Simulation summary

Within Boltzmann equation in the hybrid HSE06, alpha-PbO2-type germanium oxide is found to have a relative coherence contribution to the lattice thermal conductivity at 300 K (BTE, HSE06) of 1.47 %, a lattice thermal conductivity anisotropy ratio κ_max/κ_min at 300 K (BTE, HSE06) of 1.24, a HSE06-BTE phonon thermal conductivity at 300 K, minimised over all directions of 24.71 W/m·K, an average fractional linewidth Γ/ω at T = 300 K from the HSE06 phonon BTE of 0.88 % and a HSE06 lattice thermal conductivity κ_lat at 300 K, averaged over x, y and z of 28.2 W/m·K. In experiments on GeO2 (P42/mnm), the thermal conductivity is 52.9 W/(m K) (film, 1100 nm, along c, 300 K, time-domain thermoreflectance).
Within strained cells' stresses (r²SCAN+rVV10), MgAgSb [I-4c2] (temperature: 900, bands: hse06, carriers: holes, doping: 19) is found to have a longitudinal elastic constant supplied to AMSET of 94 GPa.
Within HSE06, Se2S [P2/c] is found to have a calculated direct gap Eg^dir of 1.75 eV.
ordered Hf0.5Ti0.5O2 [P2/c] (non-spin-polarized) was studied in r2SCAN, where its formation energy from the elements equals -3.57 eV/atom. When HfTiO4 (orthorhombic alpha-PbO2 type, disordered, Pbcn) is measured, the formation enthalpy is -2034 kJ/mol, or -3.513 eV/atom (powder, 298 K, oxide-melt solution calorimetry with tabulated oxide enthalpies).
Si2ON2 [Imm2] was studied in r2SCAN, where its compression modulus equals 125 GPa.
Within r²SCAN+U, Ni3GeO5 [P-31m] is found to have a density of 4.81 g/cc and an energy relative to competing phases of 197 meV/atom.
AgCu2Sc3Se6 [C2/m] was studied in r2SCAN, where its formation energy from the elements equals -1.27 eV/atom.
Li2PdAg2 [I4/mmm] was studied in rev-vdW-DF2, where its formation energy from the elements equals -0.26 eV/atom.
β-PbO2 [P42/mnm] was studied in r2SCAN, where its formation energy from the elements equals -0.95 eV/atom. Measurements on it find a formation enthalpy of -277.4 kJ/mol (plattnerite, 298.15 K).
Within r2SCAN, FeCoB2 [Pmmn] is found to have an atomic volume of 7.9 Å^3/atom.
Within r2SCAN, a (0001)-oriented surface of Ti3InC2 MAX phase is found to have a surface energy γ of 1.82 J/m^2.
Pd3P4S2 [P2_1/c] was studied in HSE06, where its calculated VBM–CBM gap equals 1.65 eV.
RhIrP [F-43m] (spin-orbit: if heavy) was studied in the bands' velocities (r²SCAN, with PBEsol's spin-orbit correction), where its r2SCAN plasma energy including any spin-orbit correction equals 7.13 eV.
Within r2SCAN, LiMgZr4N6 [Pmmm] is found to have a 300 K resistivity of 8-nm-wide square nanowires calculated with the r²SCAN functional of 51.6 uOhm cm.
TaV4C5 [I4/m] was studied in r2SCAN, where its modulus of rigidity (G) equals 211 GPa and its Young's modulus equals 517 GPa.
Within HSE06, PdSeS [Cc] is found to have a calculated VBM–CBM gap of 1.01 eV. Experimentally, PdSeS (alloy, Pbca) has a band gap of 0.65 eV.
V5CN4 [P-6m2] was studied in r2SCAN, where its calculated VBM–CBM gap equals 0.00 eV.
Within r2SCAN, Ga2Al5 [C2/m] is found to have a formation energy from the elements of 0.05 eV/atom.
Within r2SCAN, K3Ba4AgZr4Nb4O24 [P-43m] is found to have a modulus of rigidity (G) of 103 GPa and a Young's modulus of 259 GPa.
Within HSE06, Sm4Ti3O12 [R-3] (temperature: 300) is found to have a c-axis lattice thermal conductivity at 300 K from the Boltzmann transport equation with HSE06 of 1.48 W/m·K.
Cd4BeSe5 [I-4] was studied in AMSET without the carriers' screening of phonons (r²SCAN's bands fitted to HSE06's, with spin-orbit coupling), where its n-type carrier mobility at 600 K computed with AMSET equals 121 cm² V⁻¹ s⁻¹, its n-type PF_max at 600 K calculated with AMSET equals 3.9 μW/(cm K²), its n-type Seebeck coefficient S (10¹⁹ cm⁻³, 600 K, AMSET) equals -158 μV/K, its ZT at optimal n-type doping (T = 600 K, assumed κL) equals 0.19, its AMSET-calculated n-type mobility at 600 K along the axis with the second-highest mobility equals 121 cm² V⁻¹ s⁻¹ and its Fröhlich scattering rate for electrons in the pristine material at 600 K equals 90.5 per ps.
barium zinc oxide (BaZnO2) [P3_121] was studied in r2SCAN, where its density equals 5.80 g/cc, its energy relative to competing phases equals -11 meV/atom and its atomisation energy per atom equals 4.56 eV/atom.
alpha-vanadium oxysulfate was studied in r²SCAN+U, from the elastic constants, where its polycrystalline longitudinal sound velocity equals 5.85 km/s, its vt (polycrystal) equals 3.70 km/s and its Debye temperature θD calculated from elastic constants equals 520 K.
W3Si2 [I4/mmm] was studied in r2SCAN, where its calculated VBM–CBM gap equals 0.00 eV.
CaBeO2 [P3_121] (temperature: 300, grain: 20) was studied in r2SCAN, where its phonon thermal conductivity along the c axis at 300 K from r2SCAN Boltzmann transport calculations equals 10.57 W/m·K.
Cs3RbPb2Si2 [P-42c] was studied in HSE06, where its total magnetic moment per atom equals 0.00 μB per atom.
Rh8ZnSi3 [Pm] (pair: Si Zn) was studied in a learned potential, in random cells that it relaxed and DFT didn't, where its ordering energy ΔE_ord from a machine-learned interatomic potential, in cells optimised with that potential and not with DFT equals 1 meV/atom.
Within r2SCAN, NaCa2 [P-3m1] is found to have an atomic volume of 42.5 Å^3/atom.
Within r²SCAN+U, Li2FeRhO4 [Imma] is found to have a formation energy from the elements of -1.72 eV/atom.
MgNiZn [Cmcm] was studied in r²SCAN, quasi-harmonic to first order, where its mean linear thermal expansion coefficient at 300 K from r2SCAN equals 18.4 ppm/K, its r2SCAN-calculated mean Grüneisen constant at 300 K equals 1.83 and its isochoric temperature derivative of pressure at 300 K from r2SCAN equals 5.13 MPa/K.
SrCa3Al2Si6 [P-3m1] was studied in r2SCAN, where its ω_log (r2SCAN) equals 16.8 meV, its London magnetic penetration depth of the defect-free crystal from r2SCAN equals 69 nm, its r2SCAN superconducting coherence length in the clean limit equals 151 nm, its superconducting gap variation over the Fermi surface (r2SCAN) equals 44 % and its twice the first moment of the Eliashberg function α²F(ω) in r2SCAN equals 330 meV².
CuAu-ordered In0.5Al0.5As [P-4m2] (temperature: 300, mass of: In, mass: 27.0) was studied in Boltzmann equation in r²SCAN+rVV10, with In's mass set to 27, where its κl,avg (300 K, BTE, r2SCAN, mass of one element modified) equals 46.48 W/m·K, its r2SCAN Boltzmann-transport lattice thermal conductivity κl along the best-conducting direction at 300 K after mass substitution on one element equals 48.24 W/m·K, its κ_lat along the lowest-conductivity axis (T = 300 K, BTE, r²SCAN, mass of one atomic species changed) equals 42.96 W/m·K, its κL,max/κL,min at 300 K (r²SCAN, BTE, mass of one element modified) equals 1.12, its orientationally averaged lattice thermal conductivity κl at 300 K with monoisotopic elements and mass substitution on one species (Peierls–Boltzmann equation, r2SCAN) equals 46.50 W/m·K and its average phonon linewidth-to-frequency ratio at 300 K from the r2SCAN Boltzmann transport equation with the mass of one element modified equals 0.34 %.